1. Ca3Y3As2PS3 [Cm]: GGA-PBEsol (remark: doubtful: the gap is so narrow that the bands may be inverted) m_h* (harmonic average over directions) 0.364 m_e
2. Ga4Se3S [P63mc], +1.2% uniaxial strain along [1-100]: rev-vdW-DF2 m_h* (harmonic average over directions) 0.232 m_e, strain-induced change in total energy 0.840 meV atom⁻¹, applied uniaxial stress (σ > 0 for tension) 1.010 GPa
3. ordered PbZnS0.5Se1.5 [Cm]: SCAN+rVV10 m_h* (harmonic average over directions) 0.302 m_e
4. C6HBr2N3O6 [C2], at p = 1.5 GPa: r2SCAN+D3(BJ) (remark: doubtful) m_h* (harmonic average over directions) 3.269 m_e
5. Mg8SSe7 [P3m1], -3% biaxial strain in the (0001) plane: SCAN+rVV10 m_h* (harmonic average over directions) 0.751 m_e
6. InGa2TeSe2, 2D sheet, ΔL/L_0 = +3% along the in-plane direction orthogonal to a shortest lattice vector, other dimensions clamped: SCAN m_h* (harmonic average over directions) 0.261 m_e
7. Ag2MgZrSeS3 [Pm]: TASK m_h* (harmonic average over directions) 0.547 m_e
8. MgMnMo2O8 [P2]: GGA-PBEsol m_h* (harmonic average over directions) 0.910 m_e, largest local magnetic moment (spin contribution) 4.111 Bohr magnetons
9. AsF4 [P1]: r2SCAN+D3(BJ) m_h* (harmonic average over directions) 4.057 m_e
10. CaP4 [P21/c]: GGA-PBEsol (remark: doubtful: the gap is so narrow that the bands may be inverted) m_h* (harmonic average over directions) 0.535 m_e
11. akimotoite (MgSiO3) [R-3]: GGA-PBEsol (remark: doubtful) m_h* (harmonic average over directions) 2.300 m_e
12. LiS [P63/mmc], (0001)-plane biaxial strain: +1.5%: TPSS m_h* (harmonic average over directions) 0.908 m_e
13. ordered Cs0.5K0.25Rb0.25Mg0.5Cd0.5Sb [Fmm2]: PBEsol+D3(BJ) (remark: doubtful: the gap is so narrow that the bands may be inverted) m_h* (harmonic average over directions) 0.378 m_e
14. Mg3Zn3Se5Te [P3m1]: r²SCAN m_h* (harmonic average over directions) 0.356 m_e
15. NaAgBaMnV2O8 [P3m1]: rMS-RPBEl (remark: doubtful) m_h* (harmonic average over directions) 5.297 m_e
16. ordered BaCa2Si1.5Ge0.5O7 [Pm]: r²SCAN (remark: doubtful) m_h* (harmonic average over directions) 4.872 m_e
17. Ag2CdGeS3Te [Pc]: GGA-PBEsol m_h* (harmonic average over directions) 0.285 m_e, energy relative to the ordered Cm structure 0.508 meV atom⁻¹
18. AlB4N5 [I-4], -1.5% [001] uniaxial strain: GGA-PBEsol m_h* (harmonic average over directions) 0.631 m_e, strain-induced change in total energy 2.484 meV atom⁻¹, applied uniaxial stress (σ > 0 for tension) -7.641 GPa
19. K3AsP2 [C2/c], -0.8% [100] uniaxial strain: r²SCAN (remark: doubtful) m_h* (harmonic average over directions) 2.200 m_e
20. C4H5BrN2O [P-1], (001)-plane biaxial strain: -2%: rVV10 m_h* (harmonic average over directions) 3.014 m_e, strain-induced change in total energy 0.773 meV atom⁻¹, average of the two in-plane principal stresses (tension taken as positive) -0.591 GPa
21. Ca3Nb2O8 [R-3m]: DFT-LDA (remark: doubtful) m_h* (harmonic average over directions) 1.884 m_e
22. Mo4Te7Se [Cm], -2.4% biaxial strain in the (100) plane: r2SCAN+rVV10 m_h* (harmonic average over directions) 0.832 m_e, strain-induced change in total energy 15.65 meV atom⁻¹, average of the two in-plane principal stresses (tension taken as positive) -4.185 GPa
23. CrAlF6 [R-3]: WC (remark: doubtful) m_h* (harmonic average over directions) 6.083 m_e
24. AlB3N4 [Amm2]: GFN1-xTB (tight binding) (remark: doubtful) m_h* (harmonic average over directions) 1.632 m_e
25. CaWS4 [P2/c]: mBEEF m_h* (harmonic average over directions) 0.676 m_e
26. KCdPS4 [I-4]: DFT-LDA (remark: doubtful) m_h* (harmonic average over directions) 3.071 m_e
27. Mg2Hg3Te5 [I-4m2]: r2SCAN+rVV10 m_h* (harmonic average over directions) 0.170 m_e
28. SrO2 [Pnma]: rMS-RPBEl m_h* (harmonic average over directions) 1.750 m_e
29. AgNCO [P21/m], at p = 4.5 GPa: HSE06+D3 (remark: doubtful) m_h* (harmonic average over directions) 1.431 m_e
30. Y2HfO5 [Cmcm], under biaxial strain of +2.4% in the (001) plane, other dimensions fixed: r²SCAN m_h* (harmonic average over directions) 1.729 m_e, strain-induced change in total energy 18.95 meV atom⁻¹, average of the two in-plane principal stresses (tension taken as positive) 8.039 GPa
31. LaLiCdAs2 [P3m1], (0001)-plane biaxial strain: -1.5%: r²SCAN m_h* (harmonic average over directions) 0.264 m_e, strain-induced change in total energy 4.177 meV atom⁻¹, average of the two in-plane principal stresses (tension taken as positive) -1.891 GPa
32. alpha-SnSe, strained +1.2% in shear between [100] and [010]: LDA (VWN) m_h* (harmonic average over directions) 0.300 m_e [experiment: unstrained SnSe (orthorhombic Pnma (layered, black-phosphorus-like)): hole mass 0.2 m_e (Shubnikov-de Haas oscillations)]